ordered Sr0.75Ca0.25S (Cmmm); GGA-PBEsol; mean electronic relative permittivity 4.943; long-wavelength refractive index (mean over directions) 2.223
Hf2NbMo3 (R-3m); GGA-PBEsol; phonon-limited resistivity at 300 K 14.0 μΩ cm
Pb5CdS6 (C2/m); GGA-PBEsol (remark: doubtful); static dielectric constant 98.9
Cs2SnHgBr6 (R-3), +2.4% biaxial strain in the (0001) plane; GW (G₀W₀@HSE06); calculated smallest direct gap 2.359 eV
beta-Si3N4; r2SCAN meta-GGA; lowest optical phonon at the zone centre (negative if imaginary) 185.2 cm⁻¹; mean lattice thermal conductivity at 300 K 197.3 W/(m K); lattice thermal conductivity across the c axis at 300 K 136.6 W/(m K); lattice thermal conductivity along the c axis at 300 K 318.7 W/(m K); mean lattice thermal conductivity at 300 K with a single isotope of each element 207.7 W/(m K); vs measured: thermal conductivity = 30 W/(m K) (ceramic, hot-pressed with sintering aids), thermal conductivity = 69 W/(m K) (in the basal plane, 300 K), thermal conductivity = 180 W/(m K) (along c, 300 K)
ordered Cd0.25Mg0.75O (Cmmm); mBJ (remark: doubtful); hole mass (harmonic mean over directions) 1.536 m_e
chalcopyrite CuGaSe2; r2SCAN meta-GGA; density 5.542 g/cm³; mean distance to the nearest neighbour 2.414 Å; lattice constant a 5.608 Å; lattice constant c 11.10 Å; mean distance from the Ga site to its 4 nearest neighbours 2.432 Å; vs measured: density = 5.56 g/cm³ (chalcopyrite), a = 5.618 Å
ordered CaTe0.2Se0.8 (Immm), at 1 GPa; GGA-PBEsol (remark: without LO-TO splitting); highest zone-center phonon 246 cm⁻¹
Sr2Ca2Mg2P2BiSb (Cm); CAM-B3LYP+SOC; calculated smallest direct gap 3.715 eV
NaMgBN2 (I-4m2); r2SCAN meta-GGA; static dielectric constant 5.7
NaCuGaBO4 (I-4), on the lattice of CuAgGaBO4; PBEsol+D3(BJ); calculated band gap 0.32 eV
Nb5Ag (P4/mmm); DFT-LDA; density of states within about 0.2 eV of the Fermi level 0.963 states/eV per atom
Ca2O2Cl3 (C2/m), -2% uniaxial strain along [100]; MACE-MPA-0 (machine-learned potential) (remark: doubtful: it relaxed to a cell whose proportions differ from the given one's by over 8%; without LO-TO splitting); highest zone-center phonon 1083 cm⁻¹
ordered Si0.5Ge0.5O2 (Cc); HSE06 hybrid DFT; highest zone-centre vibration of the computed cell 1137 cm⁻¹; energy of mixing from GeO2 and SiO2 in the Ama2 structure 9.996 meV/atom
Mn2CoGe (F-43m), -1.5% uniaxial strain along [001]; GGA-PBEsol; volume 11.2 Å³ per atom
ordered In0.25Ga0.25Al0.5Sb0.75As0.25 (Cm); GGA-PBEsol; volume 28.6 Å³ per atom
Ba2NF (R-3m), at 4 GPa; r2SCAN meta-GGA; change in volume -6.339 %
Ir6Cd3Al2Ga (Cmmm); r2SCAN meta-GGA; mean distance from Ga to its 8 nearest neighbours 2.577 Å
Gd2La2O3N (Pm); r2SCAN meta-GGA; density of states within about 0.4 eV of the Fermi level 0.311 states/eV per atom; spin polarisation near the Fermi level -3.83 %; shear modulus (Hill average) 82.23 GPa; Young's modulus (Hill average) 206.2 GPa; highest zone-centre vibration of the computed cell 413.4 cm⁻¹; largest spin moment on one atom 6.940 μB
Au2HgGeTe4 (I-42m), +0.5% uniaxial strain along [100]; HSE06 hybrid DFT; energy relative to the unstrained cell 0.073 meV/atom; uniaxial stress, positive in tension 0.154 GPa
HfSeH2 (I4mm); LDA+SOC; electron effective mass 0.41 electron masses
Ir2Ni2GeSi (P4mm); DFT-LDA; density of states within about 0.2 eV of the Fermi level 0.861 states/eV per atom
Hf2SiO (P6_3/mmc), +1.5% biaxial strain in the (0001) plane, other dimensions held; r2SCAN meta-GGA (remark: without LO-TO splitting); highest zone-center phonon 431 cm⁻¹
ordered Sr0.8Ca0.2S (I4/mmm); WC; volume 26.0 Å³ per atom